{"formula": "AlB2-type YB2", "sg": "P6/mmm", "xc": "PBEsol", "remark": "without LO-TO splitting", "highest zone-center phonon frequency [cm⁻¹]": 624}
{"formula": "BeTe", "sg": "F-43m", "xc": "PBEsol", "density [g/cm³]": 5.138, "mean distance to the nearest neighbour [Å]": 2.429, "lattice constant a [Å]": 5.610, "mean distance from the Be site to its 4 nearest neighbours [Å]": 2.429, "experimental value": "density = 5.09 g/cm³ (zincblende, calculated (X-ray) density), a = 5.61 Å (sphalerite)"}
{"formula": "Cu2InAlO4", "sg": "R-3m, no. 166", "xc": "PET-OMat-S+D3(BJ) (machine-learned potential)", "bulk modulus [GPa]": 145}
{"formula": "rhombohedral cadmium metastannate", "xc": "PET-OMAD-S (machine-learned potential)", "elastic constant C44 [GPa]": 27.74, "Poisson's ratio (Hill average)": 0.365, "longitudinal speed of sound in a polycrystal [km/s]": 5.216, "transverse speed of sound in a polycrystal [km/s]": 2.406, "elastic Debye temperature [K]": 343.1, "experimental value": "CdSnO3 (perovskite structure, Pnma): longitudinal speed of sound = 6.33 km/s (polycrystal), transverse speed of sound = 3.38 km/s (polycrystal)"}
{"formula": "AlSb", "sg": "F-43m", "xc": "HSEsol", "computed band gap [eV]": 1.8, "experimental value": "band gap = 1.58 eV (indirect)"}
{"formula": "In3GaP4", "sg": "P-43m, no. 215", "xc": "PBEsol", "density [g/cm³]": 4.657, "mean distance to the nearest neighbour [Å]": 2.443, "lattice constant a [Å]": 5.767, "mean distance from In to its 4 nearest neighbours [Å]": 2.536, "mean distance from Ga to its 4 nearest neighbours [Å]": 2.387}
{"formula": "cubic strontium fluoride", "case": "-1.6% (001) biaxial strain", "xc": "HSE06@PBE", "computed band gap [eV]": 9.1}
{"formula": "Rb4I3Br", "sg": "Pm-3m, no. 221", "xc": "PET-OMAD-S (machine-learned potential)", "bulk modulus [GPa]": 10}
{"formula": "NiMo", "sg": "Pm-3m, no. 221", "xc": "SevenNet-l3i5 (machine-learned potential)", "remark": "doubtful: the cell is unstable against strain in DFT", "elastic constant C11 [GPa]": 124.0, "elastic constant C12 [GPa]": 225.3, "elastic constant C44 [GPa]": 75.09}
{"formula": "zhangpeishanite (BaFCl)", "case": "3 GPa", "xc": "PBEsol", "elastic constant C33 [GPa]": 86.18, "elastic constant C44 [GPa]": 22.14, "Poisson's ratio (Hill average)": 0.334, "longitudinal speed of sound in a polycrystal [km/s]": 4.351, "transverse speed of sound in a polycrystal [km/s]": 2.172, "elastic Debye temperature [K]": 260.7, "experimental value": "BaFCl (P4/nmm) at ambient pressure: C33 = 65.6 GPa (sound velocities), C44 = 20.4 GPa (sound velocities)"}
{"formula": "bcc tungsten", "xc": "MS2", "volume [Å³ per atom]": 16, "experimental value": "volume = 15.85 Å³/atom (298 K, diffraction)"}
{"formula": "CaCd2As2", "sg": "P-3m1", "xc": "HSE06", "computed band gap [eV]": 1.2}
{"formula": "TaCoNiAl", "sg": "P4mm, no. 99", "xc": "PBEsol", "remark": "without LO-TO splitting", "highest zone-center phonon frequency [cm⁻¹]": 339}
{"formula": "rutile tin dioxide", "sg": "P4_2/mnm, no. 136", "case": "Pnnm before geometry optimization", "xc": "rev-vdW-DF2", "volume [Å³ per atom]": 13, "experimental value": "volume = 11.92 Å³/atom (diffraction)"}
{"formula": "Cs2AgSbCl6 double perovskite", "sg": "Fm-3m", "case": "at 6 GPa", "xc": "PBEsol", "volume [Å³ per atom]": 26, "experimental value": "Cs2AgSbCl6 (Fm-3m) at ambient pressure: volume = 30.32 Å³/atom (213 K, diffraction)"}
{"formula": "ZB indium phosphide", "case": "-1.5% (001) biaxial strain", "xc": "Vashishta (force field)", "energy relative to the unstrained cell [meV/atom]": 3.472, "mean in-plane stress, positive in tension [GPa]": -1.485}
{"formula": "germania", "sg": "Cc, no. 9", "xc": "PBEsol", "shear modulus (Hill average) [GPa]": 12.09, "Young's modulus (Hill average) [GPa]": 31.17, "Poisson's ratio (Hill average)": 0.289, "longitudinal speed of sound in a polycrystal [km/s]": 3.381, "transverse speed of sound in a polycrystal [km/s]": 1.843, "experimental value": "GeO2 (amorphous): Poisson's ratio = 0.21, longitudinal speed of sound = 3.61 km/s (290 K); GeO2 (amorphous, glass): Young's modulus = 43.3 GPa; GeO2 (rutile structure, P42/mnm): shear modulus = 150.8 GPa (298 K, isotropic average); GeO2 (rutile, P42/mnm): transverse speed of sound = 4.9 km/s (298 K)"}
{"formula": "InAuAgSn", "sg": "P3m1, no. 156", "xc": "PBEsol", "density [g/cm³]": 10.11, "mean distance to the nearest neighbour [Å]": 2.803, "lattice constant a [Å]": 4.268, "lattice constant c [Å]": 5.603, "mean distance from the Ag site to its 8 nearest neighbours [Å]": 2.842}
{"formula": "TlYS2", "sg": "R-3m", "case": "on the lattice of TlBiS2", "xc": "PBEsol", "mean distance to the nearest neighbour [Å]": 2.873, "mean distance from the Y site to its 6 nearest neighbours [Å]": 2.760}
{"formula": "rock-salt scandium phosphide", "xc": "r2SCAN", "density of states within about 0.2 eV of the Fermi level [states/eV per atom]": 0.105}
{"formula": "LiAg", "sg": "P4/mmm", "xc": "PBEsol", "remark": "doubtful: the cell and its end members may not have kept one structure", "energy of mixing from Li and Ag in the Fm-3m structure [meV/atom]": -190.3}
{"formula": "BaHgO2", "sg": "R-3m, no. 166", "xc": "LDA", "computed smallest direct gap [eV]": 2.535}
{"formula": "potassium fluoride", "sg": "Fm-3m, no. 225", "xc": "PET-OMAD-S (machine-learned potential)", "volume [Å³ per atom]": 19, "experimental value": "volume = 19.11 Å³/atom (diffraction)"}
{"formula": "SrPd", "sg": "Cmcm, no. 63", "xc": "PET-OMAD-S (machine-learned potential)", "remark": "without LO-TO splitting", "highest zone-center phonon frequency [cm⁻¹]": 150}